GGA-PBE gives a freestanding sheet of SnSTe an average nearest-neighbor distance ⟨dNN⟩ of 2.830 Å, a thickness d from the bottommost to the topmost atom of 4.061 Å, a unit cell dimension a of 3.638 Å and an avg. NN distance at the Sn site (6 neighbors) of 2.943 Å. BLYP predicts that HfTaNbZrO8 in Cmm2 (remark: doubtful) has a density of states N(E) averaged over approximately EF ± 0.4 eV of 0.507 states/eV per atom. GGA-PBE gives BaSrTa2O6 in Amm2 (uniaxial strain ∥ [100]: +1.6%) an energy difference ΔE with respect to the unstrained lattice of 2.500 meV atom⁻¹ and a uniaxial stress (+ tensile, − compressive) of 3.846 GPa. GGA-PBEsol gives Ruddlesden-Popper strontium orthotitanate (under an applied pressure of 15 GPa) a unit cell dimension a of 3.763 Å, a c lattice constant of 12.16 Å, a theoretical density of 5.536 g/cm³, an average nearest-neighbor distance ⟨dNN⟩ of 2.037 Å, a shortest O nearest-neighbour distance of 1.881 Å and a longest O bond length in the first coordination shell of 1.957 Å. When Sr2TiO4 (I4/mmm) at ambient pressure is measured, the density is 4.7 g/cm³. When Sr2TiO4 (K2NiF4 type, I4/mmm) at ambient pressure is measured, a = 3.88, c = 12.6 Å (X-ray diffraction). LDA gives OsIrS4 in P2/m (under an applied pressure of 0.5 GPa) an average volume per atom of 16.2 Å3/atom. GFN1-xTB (tight binding) predicts that SiGe in Cm (biaxially strained by +0.8% in the (010) plane) has a lowest zone-center optical phonon frequency (negative if imaginary) of 77.99 cm-1. r²SCAN gives Pb2BiNbO6 in Amm2 a theoretical density of 7.934 g/cm³, an average nearest-neighbor distance ⟨dNN⟩ of 2.064 Å, a unit cell dimension a of 8.036 Å, a cell length b of 6.399 Å, a c lattice constant of 6.613 Å and an avg. NN distance at the Pb site (5 neighbors) of 2.571 Å. LDA gives LaYSc2O6 in Cm a theoretical lowest direct bandgap of 3.312 eV. LDA (VWN) predicts that B1 neodymium monotelluride has a total magnetic moment per atom of 1.90 μB per atom. TPSS gives TaTiN2 in P-6 (remark: doubtful: it includes the strain energy of another functional's geometry) a formation energy of -1.34 eV atom⁻¹. GGA-PBEsol predicts that EuGe2-type calcium disilicide (remark: without LO-TO splitting) has a highest-frequency Γ mode without LO–TO splitting of 434 cm-1. Experiment gives CaSi2 (layered Zintl phase, R-3m) a highest zone-centre phonon of 415 cm⁻¹ (powder, Raman spectroscopy). MACE-MPA-0 (machine-learned potential) predicts that MnGeSeTe in R3m (remark: not the ground state) has a Voigt–Reuss–Hill shear modulus of 17.31 GPa, a VRH Young's modulus of 45.82 GPa, a C11 of 79.01 GPa, a C12 of 35.48 GPa, a C13 of 27.86 GPa and a C33 of 56.99 GPa. GGA-PBE predicts that Zr2W3N5 in I4/mmm has a density of states N(E) averaged over approximately EF ± 0.2 eV of 0.551 states/eV per atom. GGA-PBEsol gives AlPd6Au in P4/mmm an average volume per atom of 14.7 Å3/atom. optB88-vdW predicts that TaNb2ReS8 in P2/m has a density of states N(E) averaged over approximately EF ± 0.4 eV of 0.515 states/eV per atom. PBE+D3(BJ) gives GeSnSe3Te in P3m1 a formation energy of -0.19 eV atom⁻¹.